First-principles data

With GGA-PBE, we obtain for YSc3O6 (R3) (+0.8% uniaxial strain along [0001]) an electron effective mass of 1.62 m_e.
With GGA-PBE, we obtain for trigonal ZrTa (P-3m1) (remark: without LO-TO splitting) a top zone-centre optical mode of 185 1/cm.
With GGA-PBE, we obtain for a nanosheet of Hf2TiS6 (under an in-plane biaxial strain of -1.5%) a calculated minimum direct band gap of 0.526 eV.
Calculations on orthorhombic AgAu2 (Cmcm) (biaxially strained by -1% in the (001) plane) with vdW-DF2 yield a mean density of states in a window of roughly ±0.2 eV centred on E_F of 0.274 states/eV per atom.
Calculations on monoclinic Cs3Cu8Se6 (C2/m) (biaxially strained by +1% in the (001) plane) with vdW-DF-cx yield a calculated bandgap of 0.00 eV.
Calculations on tetragonal ZrPdAuIn (P4mm) with SCAN (remark: doubtful: it includes the strain energy of another functional's geometry) yield a formation energy of -0.63 eV/atom.
Calculations on hexagonal cesium magnesium chloride (biaxially strained by +1% in the (0001) plane) with PBE0@PBE yield a calculated minimum direct band gap of 7.147 eV. In experiments on unstrained CsMgCl3 (P63/mmc), the band gap is 8.5 eV.
Calculations on trigonal BeZnO2 (P3m1) with GGA-PBE yield a minimum optical phonon frequency ω_min at the Γ point (imaginary modes negative) of 178.9 1/cm and an ε_∞ (isotropic average) of 3.851.
With GGA-PBE, we obtain for monoclinic Ba2LaTaO6 (C2/m) (remark: doubtful) an electron effective mass of 0.80 m_e.
Calculations on monoclinic CaV2F10 (C2) with PBE+U yield a net magnetization of 0.00 μB per atom.
Calculations on CaHoPd2 (Fm-3m) (+3% biaxial strain in the (001) plane) with GGA-PBEsol (remark: not the ground state) yield an average band velocity magnitude at E_F of 1.073 10⁵ m/s, a DOS spin polarization near E_F of -82.28 %, a largest atomic spin magnetic moment of 3.526 μ_B, an E(ε) − E(0) of 9.892 meV/atom and an avg. in-plane stress (+ = tension) of 3.145 GPa.
Calculations on trigonal GaTaCGe (P3m1) (in the unit cell of GaVCGe) with GGA-PBE yield a mean density of states in a window of roughly ±0.2 eV centred on E_F of 0.417 states/eV per atom.
Calculations on CuPt-ordered Ga2PAs (R3m) (-1.5% biaxial strain in the (11-20) plane) with GFN1-xTB (tight binding) yield a cell volume per atom of 22.7 Å³ per atom.
Calculations on tetragonal WAs (I41md) with r2SCAN meta-GGA yield a mass density of 13.22 g cm⁻³, a mean nearest-neighbour distance of 2.555 Å, a unit-cell edge length a of 3.355 Å, a length of lattice vector c of 11.55 Å and an average nearest-neighbor distance at the 6-coordinate W site of 2.558 Å.
With GGA-PBEsol, we obtain for monoclinic Sc5AlN6 (C2/m) (remark: doubtful: it includes the strain energy of another functional's geometry) a formation energy of -1.90 eV/atom.
Calculations on rhombohedral FeHfO3 (R-3) with PET-OMat-S (machine-learned potential) yield a cell volume per atom of 12.1 Å³ per atom.